Q: What does PBEsol give for Ga2AlPSb2 [I-4m2] (on the lattice of Ga2AlPAs2)?
A: The direction-averaged hole mass mh (harmonic mean) is 0.182 m0.

Task: estimate the revPBE result for w-boron nitride (under +0.75% shear between [11-20] and [0001]).
Answer: direction-averaged hole mass mh (harmonic mean) 0.698 m0, E(ε) − E(0) 0.349 meV atom⁻¹ and τ 2.496 GPa

Q: What does optB88-vdW give for NaCl-type strontium sulfide (+1.2% [111] uniaxial strain)?
A: The direction-averaged hole mass mh (harmonic mean) is 0.543 m0, the E(ε) − E(0) is 0.875 meV atom⁻¹ and the applied uniaxial stress (σ > 0 for tension) is 0.853 GPa.

Task: estimate the MS2 result for cubic BSb (boron antimonide) [F-43m, no. 216].
Answer: direction-averaged hole mass mh (harmonic mean) 0.221 m0

Q: What does TASK give for Li3As [P63/mmc]?
A: The direction-averaged hole mass mh (harmonic mean) is 0.622 m0.

Q: What does GLLB-SC give for cubic BaF2 (barium fluoride) [Fm-3m, no. 225] (in the PbF2 lattice) (remark: doubtful)?
A: The direction-averaged hole mass mh (harmonic mean) is 3.489 m0.

Task: estimate the PBEsol result for fluorite CdF2 [Fm-3m].
Answer: direction-averaged hole mass mh (harmonic mean) 2.740 m0, Hill-averaged shear modulus GH 31.68 GPa, VRH-averaged elastic modulus E 86.68 GPa, C11 181.8 GPa, C12 73.52 GPa and C44 21.78 GPa
In experiments on CdF2 (Fm-3m), the shear modulus is 33.01 GPa (fluorite, 295 K, Hill average of single-crystal constants, ultrasonic pulse), the C11 is 184 GPa (cubic), the C12 is 67 GPa (cubic) and the C44 is 21.8 GPa.

Q: What does SCAN give for rock salt lead selenide?
A: The direction-averaged hole mass mh (harmonic mean) is 0.123 m0.
When it is measured, the hole mass is 0.34 m_e (300 K).